Within HISS, TaVSn2Se8 [P-1] is found to have a maximum local spin moment of 1.942 Bohr magnetons.
K$_{2}$MnGeF$_{6}$ [R-3, #148] (↑↑↓ spin order) was studied in DFT-LDA, where its maximum local spin moment equals 4.082 Bohr magnetons and its energy difference ΔE with respect to the FM-initialised solution equals -5.014 meV per Mn atom.
SrFe$_{2}$ZrO$_{6}$ [P4/mmm, #123] was studied in HSEsol, where its maximum local spin moment equals 2.120 Bohr magnetons.
Within DFT (r2SCAN), CdMoF$_{6}$ [R-3, #148] (-1.6% biaxial strain parallel to (0001)) is found to have a maximum local spin moment of 1.281 Bohr magnetons.
Within hybrid DFT (HSE06), InSnCrCl$_{6}$ [P3, #143] is found to have a maximum local spin moment of 2.880 Bohr magnetons.
ZnMn$_{2}$TiO$_{6}$ [R3, #146] (-0.75% biaxial strain parallel to (0001)) was studied in r²SCAN+rVV10, where its maximum local spin moment equals 4.105 Bohr magnetons, its strain energy equals 1.362 meV atom⁻¹ and its mean biaxial stress (tension positive) equals -2.901 GPa.
Na$_{2}$IrF$_{6}$ [P-31m, #162] (external pressure of 5 GPa) was studied in r²SCAN+rVV10, where its maximum local spin moment equals 0.597 Bohr magnetons.
Mg$_{2}$MnBr$_{6}$ [R-3, #148] was studied in vdW-DF-C09, where its maximum local spin moment equals 4.596 Bohr magnetons.
CoVO$_{3}$F [Cmc2$_{1}$, #36] was studied in DFT (r2SCAN), where its maximum local spin moment equals 2.900 Bohr magnetons.
Within DFT (r2SCAN), K$_{2}$PbMnV$_{2}$O$_{8}$ [P-3m1, #164] is found to have a maximum local spin moment of 4.458 Bohr magnetons.
Within DFT (PBEsol), NaCrO2 [C2/m] is found to have a maximum local spin moment of 2.682 Bohr magnetons.
Within DFT (r2SCAN), Sc2MnTiO6 [R3] is found to have a maximum local spin moment of 4.442 Bohr magnetons.
BaMnWO6 [P312] was studied in LAK, where its maximum local spin moment equals 2.903 Bohr magnetons.
Within r²SCAN+SOC, CsErO$_{2}$ [R-3m, #166] is found to have a maximum local spin moment of 2.853 Bohr magnetons and a largest magnitude of the atomic orbital moment μ$_{L}$ of 0.945 Bohr magnetons.
Ca$_{3}$FeNb$_{2}$O$_{9}$ [P-3m1, #164] (external pressure of 12 GPa) was studied in DFT-LDA, where its maximum local spin moment equals 0.000 Bohr magnetons.
A 2D slab of CuCl$_{2}$ (ε$_{yy}$ = +2.4%, other strain components zero, y in-plane and ⊥ shortest lattice vector) was studied in HSE03, where its maximum local spin moment equals 0.617 Bohr magnetons.
CoAu$_{7}$Si$_{2}$ [I4/mmm, #139] (constrained to the CoPt$_{7}$Si$_{2}$ lattice) was studied in DFT (PBEsol), where its maximum local spin moment equals 1.589 Bohr magnetons.
ScNiO3 [Pnma] was studied in DFT (r2SCAN), where its maximum local spin moment equals 0.919 Bohr magnetons.
Within DFT (r2SCAN), Ca3Co2O6 [R-3c] is found to have a maximum local spin moment of 2.910 Bohr magnetons. As measured, Ca3Co2O6 (R-3c) has an ordered moment of 5.1 μB (rhombohedral, single crystal, for Co, single-crystal magnetization).
Within hybrid DFT (HSE06), YTiF$_{6}$ [Fm-3m, #225] (+0.5% biaxial strain parallel to (110)) is found to have a maximum local spin moment of 0.906 Bohr magnetons.
W$_{3}$VSe$_{8}$ [P-6m2, #187] (+0.8% biaxial strain parallel to (10-10)) was studied in r²SCAN+D3(BJ), where its maximum local spin moment equals 1.080 Bohr magnetons.
Mo$_{2}$ZrSnS$_{8}$ [Amm2, #38] was studied in HSE06+D3(BJ), where its maximum local spin moment equals 1.123 Bohr magnetons.
Within hybrid DFT (HSE06), BaRhSO$_{6}$ [P312, #149] is found to have a maximum local spin moment of 0.478 Bohr magnetons.
Sr$_{2}$IrO$_{4}$ [P4/mmm, #123] ((100) biaxial strain, ε$_{∥}$ = -3%, ε$_{⊥}$ = 0) was studied in DFT (r2SCAN), where its maximum local spin moment equals 1.645 Bohr magnetons, its strain energy equals 19.32 meV atom⁻¹ and its mean biaxial stress (tension positive) equals -6.355 GPa. Experimentally, unstrained Sr2IrO4 (tetragonal layered perovskite, I41/acd) has an ordered moment of 0.208 μB (single crystal, for Ir, 4 K, single-crystal neutron diffraction).